{"compound": "BiCo2SbS2", "space_group": "P21", "method": "r²SCAN+rVV10", "V/N [Å^3/atom]": 16.9}
{"compound": "EuTi16Ge15O48", "space_group": "R3", "method": "r²SCAN+U+rVV10", "V/N [Å^3/atom]": 13.6}
{"compound": "Li3AlP2", "space_group": "Cmce", "method": "r²SCAN+rVV10", "V/N [Å^3/atom]": 16.2}
{"compound": "AgAlTe2", "space_group": "I-42d", "method": "r²SCAN", "V/N [Å^3/atom]": 30.7, "experimental value": "volume = 29.31 Å³/atom (diffraction)"}
{"compound": "ordered Zr0.5Ti0.5O2", "space_group": "P2", "method": "r²SCAN", "V/N [Å^3/atom]": 11.3}
{"compound": "tetragonal SnP", "method": "r²SCAN", "V/N [Å^3/atom]": 22.4}
{"compound": "LiFeO2", "space_group": "P6_3mc", "method": "HSE06", "V/N [Å^3/atom]": 9.1}
{"compound": "LiSr8In14SbSe16S16", "space_group": "Pm", "method": "HSEsol", "V/N [Å^3/atom]": 26.8}
{"compound": "1T-ZrTe2", "method": "r²SCAN", "V/N [Å^3/atom]": 32.5}
{"compound": "Sr4TcO6", "space_group": "R-3c", "method": "r²SCAN", "V/N [Å^3/atom]": 15.0}
{"compound": "vacancy-ordered double perovskite Cs2HfCl6", "method": "r²SCAN+rVV10", "V/N [Å^3/atom]": 30.3}
{"compound": "2H beta-GaSe", "method": "vdW-DF-cx", "V/N [Å^3/atom]": 24.4, "experimental value": "volume = 24.13 Å³/atom (diffraction)"}